Compound, Space group, System, Functional, Remark, Result, measured
Ga3B2Sb5, I-4m2, on the lattice of Al3B2Sb5, LDA, doubtful: the gap is so narrow that the bands may be crossed or inverted, "theoretical direct gap Eg,dir 0.066 eV", -
Ga3PO7, "R3m, no. 160", -, vdW-DF2, -, "theoretical direct gap Eg,dir 3.410 eV", -
TiSnTe4, "Cmc21, no. 36", -, r2SCAN+rVV10, -, "theoretical direct gap Eg,dir 0.271 eV", -
MgCdZn2O4, "R3m, no. 160", "(11-20) biaxial strain, ε = +1%", SCAN, -, "theoretical direct gap Eg,dir 0.682 eV", -
Ba3RhC3N3, "P63/m, no. 176", "under uniaxial strain of +1.6% in the [11-20] direction, other dimensions fixed", r²SCAN, -, "theoretical direct gap Eg,dir 1.131 eV", -
InS, "P63/mmc, no. 194", -, rev-vdW-DF2, -, "theoretical direct gap Eg,dir 0.671 eV", "InS (Pnnm): smallest direct gap = 2.44 eV (single crystal, 300 K, optical measurements)"
HgCd4Se5, I-4, -, HSE06, -, "theoretical direct gap Eg,dir 1.203 eV", -
PbSrBiSbO6, "F-43m, no. 216", -, LDA, -, "theoretical direct gap Eg,dir 1.635 eV", -
Tl5Br4I, C2/m, +1.5% biaxial strain in the (001) plane, PBEsol, -, "theoretical direct gap Eg,dir 1.861 eV", -
In4GaB2P7, Imm2, -, HSE06, -, "theoretical direct gap Eg,dir 0.979 eV; optical transition energy (median) 5.043 eV", -
Na5PO4Te, "P4/nmm, no. 129", at the lattice parameters of Ag5PO4Te, HSE06, -, "theoretical direct gap Eg,dir 4.301 eV", -
Rb2Si3Te5, "C2/m, no. 12", -, HISS, -, "theoretical direct gap Eg,dir 0.605 eV; hole effective mass (harmonic mean over directions) 0.426 m_0", -
CdSn2ZnO4, "Imm2, no. 44", -, r²SCAN, -, "theoretical direct gap Eg,dir 1.135 eV", -
Rb2SiF6, "Fm-3m, no. 225", at the lattice parameters of Cs2SiF6, PBEsol, -, "theoretical direct gap Eg,dir 6.630 eV", -
Ga3AlTeSe3, P3m1, +1% biaxial strain in the (0001) plane, r2SCANh, -, "theoretical direct gap Eg,dir 1.285 eV", -
Rb2NaNF6, "Fm-3m, no. 225", -, GW (G0W0@PBE), -, "theoretical direct gap Eg,dir 5.718 eV", -
Y2ScAlN4, "C2/m, no. 12", +2% [010] uniaxial strain, optB86b-vdW, -, "theoretical direct gap Eg,dir 1.276 eV", -
KYS2, "P63/mmc, no. 194", -, HSE06, -, "theoretical direct gap Eg,dir 4.051 eV; hole effective mass (harmonic mean over directions) 0.680 m_0", -
Cs2SnF6, "Fm-3m, no. 225", -, GW (G0W0@PBE), -, "theoretical direct gap Eg,dir 9.598 eV", -
Cu2HgSiTe3S, "Pc, no. 7", -, r²SCAN, -, "theoretical direct gap Eg,dir 0.501 eV", -
Al5Sb3Te3, "Pmm2, no. 25", "(001) biaxial strain, ε = +1.5%", DD-RSH-CAM, -, "theoretical direct gap Eg,dir 1.497 eV", -
CO2, "P42/mnm, no. 136", -, PBEsol+D3, -, "theoretical direct gap Eg,dir 6.943 eV", -
tetragonal zircon BiVO4, "I41/amd, no. 141", +1.5% [001] uniaxial strain, HSE06, -, "theoretical direct gap Eg,dir 3.835 eV; ΔE vs. the undeformed cell 2.117 meV per atom; axial stress under uniaxial loading (tensile positive) 3.206 GPa", -
Sr2PdH4, "I4/mmm, no. 139", -, SOGGA11, -, "theoretical direct gap Eg,dir 1.067 eV", -
SnMgSe2, Pmc21, -, PBEsol, -, "theoretical direct gap Eg,dir 1.591 eV", -
Cu2GaAlS4, "I-4, no. 82", -1.5% [110] uniaxial strain, HSE06, -, "theoretical direct gap Eg,dir 2.686 eV; hole effective mass (harmonic mean over directions) 0.650 m_0; ΔE vs. the undeformed cell 1.392 meV per atom", -
La2Sn2O7, "Fd-3m, no. 227", -, evGW0@r2SCAN, -, "theoretical direct gap Eg,dir 4.892 eV", band gap = 4.3 eV (pyrochlore)
t-ZrO2, -, under +0.75% shear between [100] and [001], HSE06, -, "theoretical direct gap Eg,dir 5.833 eV; ΔE vs. the undeformed cell 0.057 meV per atom; σ_shear 0.225 GPa", "ZrO2 (tetragonal, P42/nmc): smallest direct gap = 5.87 eV (film, nanostructure, 5 nm layers in Al2O3 nanolaminate, Al2O3 absorption subtracted, optical transmission and reflection)"
Mg6SSeTe4, P3m1, +1.12% shear strain between [0001] and [11-20], SCAN0, -, "theoretical direct gap Eg,dir 3.631 eV", -
In2Ga4AlAs7, "R3m, no. 160", -, HSE06, -, "theoretical direct gap Eg,dir 0.858 eV", -
Hg2MgSeTe2, "P3m1, no. 156", -, TASK, -, "theoretical direct gap Eg,dir 0.805 eV", -
C11H15AuCl2N2O2, "P1, no. 1", -, evGW0@r2SCAN, -, "theoretical direct gap Eg,dir 4.374 eV", -